Calculated properties

| Formula | Symmetry | Case | Method | Result | experiment |
|---|---|---|---|---|---|
| Zr2TaNbN4 | P-6m2, #187 | - | PBEsol | min. optical phonon freq. at Γ (imag. as negative) 97.37 1/cm | - |
| Tl2SiF6 | Fm-3m, #225 | - | PBEsol | min. optical phonon freq. at Γ (imag. as negative) 44.55 1/cm; one-third of the trace of the high-frequency dielectric tensor 2.653; directionally averaged long-wavelength refractive index 1.629; birefringence Δn (n_e − n_o) 0.000 | refractive index = 1.546 (powder, at 589 nm, grain immersion in white light) |
| HfSnSSe3 | P3m1 | at 4.5 GPa | LDA | min. optical phonon freq. at Γ (imag. as negative) 41.34 1/cm | - |
| 1T-TiSe2 | - | biaxial ε_∥ = -1.6%, (0001) plane | PBE+D3(BJ) | min. optical phonon freq. at Γ (imag. as negative) 140.6 1/cm | - |